Computed values

| Crystal | Space group | System | Theory | Remark | Result | experimental value |
|---|---|---|---|---|---|---|
| Pd₂B | Pnnm | Zn(Pd), site fraction 1/16 | r²SCAN | - | density of states within about 0.4 eV of the Fermi level 0.234 states/eV per atom | - |
| Ni3PtTiSi3 | Cmm2 | - | HSE03 | - | calculated band gap 0.00 eV | - |
| Cd₃Zn₂SSe₄ | Cm | V(Zn) (q = 0) (site 1 of 2), 30 atoms/cell | r²SCAN+D3(BJ)-ATM | doubtful: the moment doesn't fit the electron count, so bands are partly filled on this k-mesh | calculated widest gap near the Fermi level 1.106 eV; calculated gap between filled and empty levels 0.000 eV | - |
| ZrTa2AlC2 | P63/mmc | neutral Zr vacancy, 48-atom cell, from the pure elements | HSE | doubtful: it includes the strain energy of another functional's geometry | formation energy 6.19 eV | - |
| CaTaAs₂ | R3̄m | - | optB88-vdW | - | density of states within about 0.4 eV of the Fermi level 0.463 states/eV per atom | - |
| bcc Fe | Im3̄m | (1 1 0) surface, 11.8 Å thick film | GGA-PBEsol | - | mean distance to the nearest neighbour 2.403 Å; distance between the film's outermost nuclei 9.829 Å; shortest distance between two atoms 2.400 Å | - |
| RbICl | Cmcm | - | GGA-PBEsol | doubtful: the cell and its end members may not have kept one structure | energy of mixing from RbCl2 and RbI2 in the I4/mmm structure -9.897 meV/atom | - |
| Sr₃Al₂Ge₄ | C2/m | Hg(Al), site fraction 1/6 | r²SCAN | - | lattice constant a 12.64 Å; lattice constant b 4.212 Å; lattice constant c 8.961 Å; mean distance from the doped site to its 4 nearest neighbours 2.774 Å; change in volume per atom 1.105 % | - |
| Sc₄SnBiN₂ | P6̄m2 | (112̄0) surface, 8.3 Å thick film | GGA-PBEsol | - | density of states within about 0.2 eV of the Fermi level 0.683 states/eV per atom | - |
| Mg₁₂PtIn₃ | P4/mmm | Sn(In) (site 2 of 2), site fraction 1/6 | optB86b-vdW | - | density of states within about 0.4 eV of the Fermi level 0.412 states/eV per atom | - |
| Mg₄AuCu | I422 | Mn(Cu), site fraction 1/4 | PET-OMat-S (machine-learned potential) | - | substitution energy 0.99 eV | - |
| PtTa₂S₄Se₂ | - | two-dimensional (2D) nanosheet | DFT-LDA | - | density of states within about 0.4 eV of the Fermi level 0.145 states/eV per atom | - |
| ScTi₂PtN | I4/mcm | V(Sc) (q = 0), 30 atoms/cell | r²SCAN+SOC | - | density of states within about 0.4 eV of the Fermi level 0.590 states/eV per atom | - |
| Eu3Cu2Zn2P4 | P-3m1 | - | HSE12s | - | density of states within about 0.4 eV of the Fermi level 0.058 states/eV per atom; spin polarisation near the Fermi level 86.52 %; largest spin moment on one atom 6.968 μB | - |
| ScWN₃ | P2₁/m | - | r²SCAN | - | mean electron effective mass 0.73 electron masses | - |
| calcium-intercalated graphite (CaC₆) | - | (101̄0) surface, 6.2 Å thick film | r²SCAN+D3(BJ) | - | surface energy 2.72 J/m² | - |
| CaGaAlS4 | C2/c | Sn substituting for Ga, 1 in 6 | r²SCAN+rVV10 | - | net spin moment of the cell 1 μB; largest spin moment on one atom 0.184 μB | - |
| NaSe | P63/mmc | - | HSE | - | formation energy -0.93 eV per atom | formation enthalpy = -193.9 kJ/mol (reaction calorimetry in liquid ammonia) |
| Hf₂Si | I4/mcm | Nb(Hf), 25% Nb-doped | r²SCAN | - | density of states within about 0.4 eV of the Fermi level 0.418 states/eV per atom | - |
| PdRuF₆ | R3̄ | Os(Ru), site fraction 1/4 | r²SCAN | doubtful: the cells may be in different spin or electronic states, so their differences needn't come from the stated change | density of states within about 0.4 eV of the Fermi level 0.418 states/eV per atom; spin polarisation near the Fermi level -43.19 %; net spin moment of the cell 4.001 μB | - |
| Sc₂AsTe | P6₃/mmc | V(Sc) (q = 0), 32 atoms/cell | BEEF-vdW | doubtful: the average over energy may be far from the value at the Fermi level itself, and can even change the other way | density of states within about 0.4 eV of the Fermi level 0.428 states/eV per atom | - |
| FeF₂ | - | (001) surface slab, roughly 10 angstroms thick | HSE12s | not the ground state | calculated band gap 3.98 eV | - |
| LaZrN₂ | R3̄m | Cᵢ (q = 0), 28-atom host supercell, chemical potentials taken from the elemental phases | r²SCAN+SOC | doubtful: it includes the strain energy of another functional's geometry | formation energy 3.16 eV | - |
| pyrite-type SnO₂ | - | Mn(Sn), site fraction 1/16 | HSE | - | lattice constant a 5.062 Å; mean distance from the doped site to its 6 nearest neighbours 1.946 Å; change in volume per atom -1.475 % | - |
| VRh8 | - | (100) film, about 8 Å thick ({110} on the underlying cubic axes) | DFT-LDA | - | work function 4.59 eV | - |
| Hf8MoW3Pb4 | I4/mmm | - | GGA-PBEsol | - | density of states within about 0.4 eV of the Fermi level 0.512 states/eV per atom; energy of mixing from Hf2MoPb and Hf2WPb in the P4/mmm structure -0.109 meV/atom | - |
| ZnAl₂GeN₄ | I4̄2m | Bi(Zn), site fraction 1/5 | DFT-LDA | doubtful: it includes the strain energy of another functional's geometry | substitution energy 5.68 eV | - |
| Li₂SrAsH | Cmcm | V(H) (q = 0), 40 atoms/cell | HSE | - | calculated widest gap near the Fermi level 1.182 eV; calculated gap between filled and empty levels 1.182 eV; net spin moment of the cell 1 μB; largest spin moment on one atom 0.059 μB | - |
| Zr₂CoNiGe₂ | Pmc2₁ | - | r²SCAN | - | formation energy -0.74 eV per atom | - |
| TiCrN | P4/nmm | - | r²SCAN-L | - | density of states within about 0.4 eV of the Fermi level 0.546 states/eV per atom | - |
| Mg₃Nb₆O₁₁ | P3̄m1 | - | MS-B86bl | - | calculated widest gap near the Fermi level 0.367 eV; calculated gap between filled and empty levels 0.367 eV | - |
| Ge5Si11 | P3m1 | neutral Si vacancy (site 7 of 11), 64-atom cell, Si-rich | rMS-RPBEl | doubtful: it includes the strain energy of another functional's geometry | formation energy 2.89 eV | - |